Computed values

[PBEsol] moissanite-6H (SiC), pressure 12 GPa, P63mc form 2 before optimization (remark: without LO-TO splitting): maximum zone-center phonon frequency (no LO-TO splitting) = 986 1/cm; vs experiment: SiC (3C (zinc blende), F-43m) at ambient pressure: highest zone-centre phonon = 797.5 cm⁻¹ (292 K, FTIR reflectance)
[MACE-MPA-0+D3(BJ) (machine-learned potential)] NaBa4Sb3O (I4/mcm) (remark: without LO-TO splitting): maximum zone-center phonon frequency (no LO-TO splitting) = 287 1/cm
[GFN1-xTB (tight binding)] SnSi3 (R3m), on the lattice of GeSi3 (remark: without LO-TO splitting): maximum zone-center phonon frequency (no LO-TO splitting) = 512 1/cm
[r²SCAN+rVV10] α-cristobalite SiO2 (P41212), under 3 GPa pressure (remark: without LO-TO splitting): maximum zone-center phonon frequency (no LO-TO splitting) = 1161 1/cm; vs experiment: SiO2 (P41212) at ambient pressure: highest zone-centre phonon = 1196 cm⁻¹ (powder, infrared spectroscopy)